First-principles data

Within r2SCAN+rVV10, TeSe₂ in C2, #5 is found to have a V/N of 28.8 Å^3/atom. Sn₃Y₄Si₅ in C2, #5 was studied in PBEsol, where its DOS within ~0.4 eV of EF equals 0.413 states/eV per atom. Within PBEsol, CdSnPb₂Te₄ in R3̄m, #166 is found to have a formation energy of -0.32 eV atom⁻¹. Within r2SCAN, C₁₀H₆As₄O₄ in Fmmm, #69 (remark: doubtful: it includes the strain energy of another functional's geometry) is found to have a formation energy of -0.14 eV atom⁻¹. Within HSE06, Nb₂Hf₃Se₉Te in P3m1, #156 (on the lattice of Hf3V2Se9Te) is found to have a theoretical Eg of 0.00 eV. Within PBEsol+DMFT, Mo2RuNiSi2 in F-43m is found to have a largest paramagnetic-state d-shell local moment at long times of 0.727 μ_B, a largest instantaneous d-shell moment m_inst of 1.919 μ_B and an effective mass enhancement of 1.255. Within PBEsol+D3(BJ), KRbCs₄Sb₂ in P6̄m2, #187 is found to have a theoretical minimum vertical band gap of 0.332 eV. Mn3Fe2Co2 in R3m was studied in SevenNet-l3i5 (machine-learned potential), where its V/N equals 10.6 Å^3/atom. Within PBEsol, CdFeMn in Pnma, #62 is found to have a net magnetization of 1.85 μ_B/atom. BaAlInPo4 in P4222 was studied in PET-MAD-S 1.6 (machine-learned potential), where its modulus of rigidity (Hill average) equals 12.01 GPa, its polycrystalline Young's modulus (Hill) equals 30.39 GPa, its highest zone-center phonon frequency of the computed cell equals 324.1 cm^-1, its ΔE vs. I222 order equals 2.074 meV atom⁻¹, its ν (Hill average) equals 0.265 and its polycrystalline P-wave velocity equals 2.372 km/s. Ga₂CdHf in P4/mmm, #123 was studied in PBEsol, where its formation energy equals -0.33 eV atom⁻¹. Experimentally, Sn5Cu6 (C2/c) has a formation enthalpy of -77.4 kJ/mol, or -0.07293 eV/atom (η', 298 K). Within SG4, monoclinic Sn₅Cu₆ (remark: doubtful: it includes the strain energy of another functional's geometry) is found to have a formation energy of -0.10 eV atom⁻¹. Within r2SCAN, LaLuCu2Ni2 in P-3m1 (on the lattice of LaScCu2Ni2) is found to have a DOS within ~0.2 eV of EF of 0.575 states/eV per atom. Within HSE06, AlInCu₂S₂Se₂ in P1, #1 (at 4.5 GPa) is found to have a V/N of 20.5 Å^3/atom. Within rev-vdW-DF2, hydrogen bromide phase III (-2.4% biaxial strain in the (001) plane) is found to have a theoretical minimum vertical band gap of 4.361 eV. ScLuP₂ in R3̄m, #166 was studied in PBEsol, where its DOS within ~0.2 eV of EF equals 0.129 states/eV per atom. Within PBEsol, AlTaTi₂ in P4/mmm, #123 (remark: without LO-TO splitting) is found to have a highest Γ-point phonon frequency of 300 cm^-1. Within PET-MAD-S 1.6 (machine-learned potential), SnGe₄Se₅ in Immm, #71 (remark: without LO-TO splitting) is found to have a highest Γ-point phonon frequency of 175 cm^-1. As measured, ReSSe (alloy, P-1) has an optical gap of 1.39 eV (exciton peak in optical absorption). Within rev-vdW-DF2, ReSSe in Pm is found to have a theoretical Eg of 0.00 eV. BiCuSr in P4/nmm, #129 was studied in r2SCAN, where its formation energy equals -0.57 eV atom⁻¹. Within PET-OMat-S (machine-learned potential), VMn₃Ag₃S₈ in R3̄m, #166 is found to have a lowest optical-branch frequency at the BZ center (negative for an imaginary mode) of 32.67 cm^-1. Fe₄ZrHf₃ in P4/mmm, #123 was studied in PET-OMat-S (machine-learned potential), where its V/N equals 15.5 Å^3/atom. Within PET-MAD-S 1.6 (machine-learned potential), NaRbPo in P4/nmm, #129 is found to have a formation energy of -1.09 eV atom⁻¹. Measurements on unstrained MgTa2O6 (P42/mnm) find a refractive index of 2.18 (along c, direct focusing in a polarizing microscope). Within HSE06+BSE, magnesium ditantalate (MgTa₂O₆) in P4₂/mnm, #136 (-4.5% biaxial strain in the (001) plane) is found to have a lowest direct exciton binding energy of 0.475 eV and a BSE refractive index at 589 nm of 2.325. Within PET-OMat-S (machine-learned potential), CuAg₈ in C2/m, #12 is found to have a V/N of 17.2 Å^3/atom. Within HSE06+D3, SeF6 in Im-3m (at 6 GPa) is found to have a V/N of 12.6 Å^3/atom. Within PET-OMat-S (machine-learned potential), RhBO₃ in R3̄c, #167 is found to have a lowest optical-branch frequency at the BZ center (negative for an imaginary mode) of 250.3 cm^-1. Within r2SCAN, 4H-GeC in P63mc (-4.5% uniaxial strain along [0001], other dimensions held) (remark: without LO-TO splitting) is found to have a highest Γ-point phonon frequency of 855 cm^-1. Within r2SCAN, VCr₂CdO₆ in R3, #146 (R3 order with 75% unlike pairs) is found to have a net magnetization of 0.70 μ_B/atom. ZnCdSSe in R3m, #160 (+3.38% shear strain between [1-100] and [0001]) was studied in PBEsol, where its CBM effective mass equals 0.10 mₑ. SnTa₂O₆ in C2/c, #15 (at 10 GPa) was studied in HSE06, where its theoretical Eg equals 2.88 eV. MnGeO₂ in Cmc2₁, #36 was studied in r2SCAN+rVV10, where its maximum site-projected spin moment equals 4.375 μ_B.